First-principles data

CsRbAgBiBr6 (space group P4mm) by DFT-LDA => volume 34.0 Å³ per atom
ZrSnO4 (space group I41/a) by MACE-MPA-0+D3(BJ) (machine-learned potential) => volume 11.7 Å³ per atom
wurtzite InP (space group P63mc) by PET-OMAD-S (machine-learned potential) => volume 25.4 Å³ per atom; vs measured: InP (F-43m): volume = 25.41 Å³/atom (diffraction)
Sc4AsP3 (space group Pm-3m) by r²SCAN => volume 19.3 Å³ per atom
CaCuP (space group P63/mmc) by GGA-PBEsol => volume 17.8 Å³ per atom
YSc2In3N6 (space group C2/m) by SevenNet-l3i5+D3(BJ) (machine-learned potential) => volume 12.6 Å³ per atom
TaNb3PN3 (space group Pm) by r²SCAN => volume 12.1 Å³ per atom
Ge2PBr (space group Pmn2_1) by rev-vdW-DF2 => volume 23.4 Å³ per atom
Ti2SiGe (space group Pmn2_1) by BLYP => volume 16.4 Å³ per atom
As2Te3 (space group C2/m) by PBE+D3(BJ) => volume 27.4 Å³ per atom; vs measured: volume = 28.25 Å³/atom (diffraction)
K2MoO4 (space group C2/m) by r²SCAN => volume 18.1 Å³ per atom; vs measured: volume = 18.21 Å³/atom (diffraction)
Pb2Si3C5 (space group C2) by GGA-PBE => volume 13.2 Å³ per atom